trigonal CdZnSSe (space group P3m1, No. 156) / DFT-r2SCAN / atomic volume 24.0 Å³/atom
tetragonal Li2BiNbSe6 (lithium bismuth niobium selenide) (space group P4/m, No. 83), 0.5 GPa / DFT-PBEsol / atomic volume 25.1 Å³/atom
orthorhombic CoNiGeSi (space group Pmc2_1, No. 26) / DFT-PBE / atomic volume 12.7 Å³/atom
alpha-PbO / DFT (LDA) / atomic volume 18.9 Å³/atom; vs experiment: volume = 19.83 Å³/atom (295 K, diffraction)
monoclinic TaVO5 (tantalum vanadium oxide) (space group P2/m, No. 10), 5 GPa / MACE-MPA-0 (machine-learned potential) / atomic volume 12.5 Å³/atom; vs experiment: TaVO5 (Pnma) at ambient pressure: volume = 16.19 Å³/atom (diffraction)
rhombohedral Y3InN4 (yttrium indium nitride) (space group R-3m, No. 166) / PET-OMat-S+D3(BJ) (machine-learned potential) / atomic volume 13.9 Å³/atom
rhombohedral SnZnO2 (tin zinc oxide) (space group R3m, No. 160) / DFT-r2SCAN / atomic volume 14.9 Å³/atom
orthorhombic HfTa3O8 (hafnium tantalum oxide) (space group Immm, No. 71), 3 GPa / SCAN / atomic volume 11.7 Å³/atom
trigonal Cd4Se3Te (space group P3m1, No. 156), biaxial ε∥ = +2.4%, (0001) plane / DFT (LDA) / atomic volume 29.5 Å³/atom
hexagonal intermetallic Co2Pd (space group P-6m2, No. 187) / SevenNet-l3i5 (machine-learned potential) / atomic volume 12.7 Å³/atom
rhombohedral LiGaSe2 (lithium gallium selenide) (space group R3m, No. 160), Pm ordering, 50% unlike pairs / SevenNet-l3i5 (machine-learned potential) / atomic volume 24.3 Å³/atom; vs experiment: LiGaSe2 (Pna21): volume = 22.98 Å³/atom (diffraction)
stannite-type Cu2ZnSnSe4, biaxial ε∥ = -1.2%, (001) plane / PET-OMat-S+D3(BJ) (machine-learned potential) / atomic volume 22.7 Å³/atom; vs experiment: unstrained Cu2ZnSnSe4 (I-42m): volume = 22.93 Å³/atom (diffraction)
ScBiO3 (space group R3c) / DFT-PBE / atomic volume 14.1 Å³/atom; vs experiment: ScBiO3 (C2): volume = 13.73 Å³/atom (diffraction)
Mo2SeTe3 (space group P3m1), -0.8% uniaxial strain along [0001] / rev-vdW-DF2 / atomic volume 23.9 Å³/atom
hexagonal SiGe (space group P6_3/mmc, No. 194) / rSCAN / atomic volume 17.8 Å³/atom
rhombohedral Ni4GeSi3 (space group R3, No. 146), biaxial ε∥ = -2.25%, (10-10) plane / DFT-PBE / atomic volume 11.8 Å³/atom
PtSSe (space group C2/m), -0.8% biaxial strain in the (001) plane / PBE+D3(BJ) / atomic volume 18.2 Å³/atom
Au5Sn (space group R32), -0.75% biaxial strain in the (0001) plane / PET-OMAD-S (machine-learned potential) / atomic volume 17.7 Å³/atom; vs experiment: unstrained Au5Sn (R32): volume = 17.88 Å³/atom (diffraction)
tetragonal PbTiO3 (lead titanium oxide) (space group P4mm, No. 99) / DFT-PBEsol / atomic volume 12.5 Å³/atom; vs experiment: volume = 12.62 Å³/atom (298 K, diffraction)
tetragonal intermetallic FePt4Co3 (space group P-4m2, No. 115), biaxial ε∥ = -0.75%, (001) plane / DFT-PBEsol / atomic volume 12.9 Å³/atom
hexagonal intermetallic Cu6Ir3Pt (space group P-6m2, No. 187), biaxial ε∥ = -2.4%, (0001) plane / DFT-PBEsol / atomic volume 12.5 Å³/atom
trigonal CaBe2As2 (calcium beryllium arsenide) (space group P-3m1, No. 164), +2% [0001] uniaxial strain / DFT-r2SCAN / atomic volume 18.0 Å³/atom
cubic CsPbBr3, +1% [110] uniaxial strain / CHGNet 0.3.0 (machine-learned potential) / atomic volume 43.8 Å³/atom; vs experiment: unstrained CsPbBr3 (Pm-3m): volume = 40.45 Å³/atom (diffraction)
tetragonal Co3Ni3Sb2 (cobalt nickel antimonide) (space group P4mm, No. 99), +1% [100] uniaxial strain / SevenNet-l3i5 (machine-learned potential) / atomic volume 12.8 Å³/atom